Computed values

| Formula | Space group | observed | Functional | Atomic volume [Å3/atom] |
|---|---|---|---|---|
| SrNi3B | P6/mmm | - | r2SCAN meta-GGA | 15.9 |
| NaIrO2 | #166 | - | r2SCAN meta-GGA | 11.1 |
| α-lithium nitridoborate | - | volume = 9.45 Å³/atom (diffraction) | r²SCAN+rVV10 | 9.2 |
| m-lithium metazirconate | - | - | PBE0 | 10.1 |
| Ga2VO4 | #91 | - | r²SCAN+U | 10.4 |
| YIn3S6 | #11 | - | r²SCAN+rVV10 | 21.4 |
| MoAl2 | P6222 | - | r2SCAN meta-GGA | 15.2 |
| monoclinic GaTe | C2/m | volume = 29.94 Å³/atom (diffraction) | vdW-DF3-opt2 | 30.4 |